Computed values

[LDA] chalcopyrite copper aluminum disulfide: frequency shift per unit pressure of the highest Gamma-point phonon = 6.57 cm⁻¹ per GPa, Grüneisen parameter γ of the highest Γ-point mode = 1.45, pressure slope dν/dP of the highest-wavenumber Raman band = 6.57 cm⁻¹ per GPa, smallest zone-centre mode Grüneisen parameter γi (ω > 50 cm⁻¹) = -1.01, hydrostatic bulk modulus = 99 GPa, highest Γ-point phonon frequency without LO–TO splitting = 446 cm^-1 [measured: highest zone-centre phonon 446 cm⁻¹ (single crystal, 300 K, Raman scattering)]
[r2SCAN+rVV10] Ba1 In3 Sn2 in P-3m1, #164: E_f = -0.38 eV/atom
[r²SCAN] Ag6 Cd1 in R-3, #148: ρ = 10.13 g/cc, E_hull (compound itself excluded from the hull) = 41 meV/atom, energy of cohesion = 2.60 eV/atom, DOS at the Fermi level = 0.28 per eV per atom
[r2SCAN+D4, from the optical spectrum] Ag13 Cd3 in Amm2, #38: Drude plasma frequency = 8.35 eV
[G0W0 with spin-orbit coupling] In3 P1 Te3 in R3m, #160: calculated energy gap = 1.56 eV
[r2SCAN+rVV10 with the gap of HSE06, with independent particles] As2 Be1 K4 in R-3m, #166, gap: HSE06, wavelength: 193, period: 100, width: 30, height: 150: film refractive index at 193 nm = 1.13, 193 nm k value of the film = 1.49
[PBEsol+DMFT at 600 K with no U on the anions, paramagnetic, at long wavelengths] barium monoferrite in Cmc21, #36: long-wavelength refractive index from DMFT = 1.89
[r²SCAN] Sr2CuTeO6 in I4/m: bulk modulus = 133 GPa
[r2SCAN with independent particles and HSE06's gap, at long wavelengths] wolframite-type MgWO4 in P2/c, gap: HSE06, wavelength: 589, thickness: 500: independent-particle refractive index in the long-wavelength limit = 2.092, independent-particle birefringence Δn in the long-wavelength limit = 0.101 [measured: refractive index 1.988 (at 633 nm, least principal value, prism coupler)]
[r²SCAN] chalcopyrite zinc tin arsenide: electronic part of the relative permittivity at the r²SCAN level = 13.69 [measured: electronic permittivity 13 (in the basal plane)]
[HSE06+D3] As1 S3 Sb1 in Pnma, #62: calculated energy gap = 1.27 eV [measured: As1 S3 Sb1 (amorphous): optical gap 1.87 eV (film, 298 K, indirect allowed Tauc fit, after 532 nm laser illumination, optical transmission)]
[GGA-PBEsol] Nb4CrSi3 in I4/mcm, (111) surface, no spin: surface energy per unit area = 2.62 J m⁻²
[HSE] O1 S1 Ti1 in P213, #198: calculated energy gap = 2.41 eV
[r²SCAN] Hf2 O6 Ti1 in Pbcn, #60: E_f = -3.62 eV/atom
[r²SCAN] Ge8 Ni7 Pt1(02-1) surface in P-1, #2, ISPIN = 1: surface energy per unit area = 1.45 J m⁻²
[r²SCAN] S2 Se1 Tb2 in Pnma, #62: volume = 22.6 Å³/atom